DFT results

Within r²SCAN+U, triclinic nickel oxide (Ni9O14) (P-1) is found to have a V/N of 10.2 Å³ per atom.
orthorhombic tantalum cobalt arsenide (TaCoAs) (Pnma) was studied in r2SCAN meta-GGA, where its crystal density equals 12.66 g/cm^3, its decomposition energy (negative if stable) equals 66 meV atom⁻¹, its cohesive energy per atom equals 5.53 eV atom⁻¹ and its Fermi-level density of states equals 0.40 per eV per atom.
NaGeTaO5 (C2/c) was studied in B3LYP, where its V/N equals 13.4 Å³ per atom. In experiments on it, the volume is 12.88 Å³/atom (295 K, diffraction).
A (331)-oriented surface of cubic LaPt4Hg intermetallic (F-43m) was studied in r2SCAN meta-GGA, where its γ_surf equals 1.48 J/m².